| Formula | Space group | System | Method | Remark | Result | lab value |
|---|---|---|---|---|---|---|
| LaIrP | I41md | -0.75% biaxial strain in the (110) plane | PBEsol | - | volume per atom 19.9 Å^3/atom | - |
| In4GaAlSb6 | Cm | +3% uniaxial strain along [100] | PET-OMat-S+D3(BJ) (machine-learned potential) | - | elastic strain energy 3.389 meV atom⁻¹; longitudinal stress in uniaxial tension (+) or compression (−) 1.147 GPa | - |
| Ga16Ni7V6 | Fm-3m | - | PBE | - | a 11.81 angstrom | - |
| simple cubic antimony | - | - | PBEsol | - | largest normal-mode wavenumber at the simulation cell's Brillouin-zone center 96.78 cm⁻¹ | - |
| GaSc3O6 | R3 | - | PET-OMat-S (machine-learned potential) | - | volume per atom 11.5 Å^3/atom | - |
| Cd5SSe4 | R3m | +3% biaxial strain in the (001) plane | PBEsol | - | effective mass of electrons 0.06 m_0 | - |
| A15 trivanadium silicide | Pm-3n | +1% biaxial strain in the (001) plane | PW91 | - | density of states within about 0.2 eV of the Fermi energy 1.484 states/eV per atom | - |
| NbTaC2 | R-3m | - | r2SCAN+D3(BJ) | - | theoretical band-gap energy 0.00 eV | - |
| Si7C4Ge3 | Imm2 | - | MACE-MPA-0 (machine-learned potential) | - | Hill shear modulus 49.24 GPa; VRH-averaged elastic modulus E 130.2 GPa | - |
| zirconium mononitride | P63/mmc | - | r2SCAN | without LO-TO splitting | highest optical phonon frequency at Γ 623 cm⁻¹ | - |
| BAl3N4 | P-43m | - | PBE | - | lowest q = 0 optical phonon frequency ν_opt (minus sign if imaginary) 333.9 cm⁻¹; ε∞ (isotropic average) 4.855 | - |
| Al10WNb | P312 | +2% biaxial strain in the (0001) plane | r2SCAN | - | strain perpendicular to the (0001) plane -0.953 % | - |
| Ga4N3Sb | P3m1 | - | r2SCAN+rVV10 | - | density of states within about 0.2 eV of the Fermi energy 0.122 states/eV per atom | - |
| rutile-type magnesium fluoride | - | +1.6% biaxial strain in the (001) plane | PBE | - | elastic strain energy 2.458 meV atom⁻¹; average in-plane stress (tensile positive) 2.637 GPa | - |
| SnTiSr2O6 | P4/mmm | P4/mmm order with 67% unlike pairs | PBEsol | - | theoretical band-gap energy 2.94 eV | - |
| PbAl2S4 | Cccm | +1% biaxial strain in the (001) plane | LDA | - | effective mass of electrons 0.51 m_0 | - |
| RuTaCN | R3m | - | PBEsol | - | formation energy -0.40 eV per atom | - |
| Ga3As2Sb | Imm2 | -3% biaxial strain in the (100) plane | PBEsol | without LO-TO splitting | highest optical phonon frequency at Γ 284 cm⁻¹ | - |
| In4ISe2S | Cm | - | MACE-MPA-0 (machine-learned potential) | without LO-TO splitting | highest optical phonon frequency at Γ 268 cm⁻¹ | - |
| ZnMg6O7 | C2/m | +1% biaxial strain in the (100) plane | PBEsol | - | longest Zn–X distance (X = first-shell neighbor) 2.150 angstrom; strain perpendicular to the (100) plane -0.450 % | - |
| PbCrO4 | Cmmm | -0.5% biaxial strain in the (001) plane | LDA | - | magnetic moment per atom 0.33 μB/atom | - |
| GeSi2N4 | Cc | - | HSE06@PBE | - | theoretical band-gap energy 4.73 eV | - |
| Sn2Cu5Ag | Pm | -0.5% biaxial strain in the (001) plane | LDA | - | density of states within about 0.2 eV of the Fermi energy 0.258 states/eV per atom; elastic strain energy 0.371 meV atom⁻¹; average in-plane stress (tensile positive) -0.701 GPa | - |
| Sc5GaN6 | C2/m | - | PBEsol | - | ρ 4.810 g cm⁻³; average nearest-neighbor distance 2.200 angstrom; a 13.71 angstrom; unit-cell parameter b 3.138 angstrom; lattice parameter c 6.239 angstrom; lattice angle β of the conventional cell 103.2 degrees | - |
| PbNi4V4Si3 | P-43m | - | PBE | - | ρ 6.840 g cm⁻³; average nearest-neighbor distance 2.379 angstrom; a 5.617 angstrom; average Pb-site bond length (10 nearest neighbors) 2.725 angstrom | - |
| Zr2GeSiS2 | P-4m2 | - | PBEsol | doubtful | C44 84.66 GPa; Poisson's ratio (Hill) 0.220; vL (polycrystal) 6.779 km s⁻¹; polycrystalline transverse sound velocity 4.060 km s⁻¹; Debye temperature (elastic) 521.4 K | - |
| NbTiPb2O6 | P4/mmm | -0.75% biaxial strain in the (001) plane | PBE | - | volume per atom 13.0 Å^3/atom | - |
| silver copper sulfide | Pnma | +1% uniaxial strain along [010] | PBE | - | volume per atom 18.6 Å^3/atom | unstrained AgCuS (Pmc21): volume = 17.63 Å³/atom (120 K, diffraction) |
| Ga2NP | P3m1 | - | PBE | - | volume per atom 16.1 Å^3/atom | - |
| Cd2Mg | Fd-3m | on the lattice of MgZn2 | PET-OMAD-S (machine-learned potential) | - | vL (polycrystal) 6.002 km s⁻¹; polycrystalline transverse sound velocity 2.833 km s⁻¹; Debye temperature (elastic) 377.6 K | - |
| B1 cadmium selenide | - | +3.6% uniaxial strain along [111], other dimensions held | PET-OMat-S (machine-learned potential) | - | lowest q = 0 optical phonon frequency ν_opt (minus sign if imaginary) 60.71 cm⁻¹ | - |
| In3Ga2P3As2 | Imm2 | - | PET-MAD-S 1.6 (machine-learned potential) | - | lowest q = 0 optical phonon frequency ν_opt (minus sign if imaginary) 51.10 cm⁻¹ | - |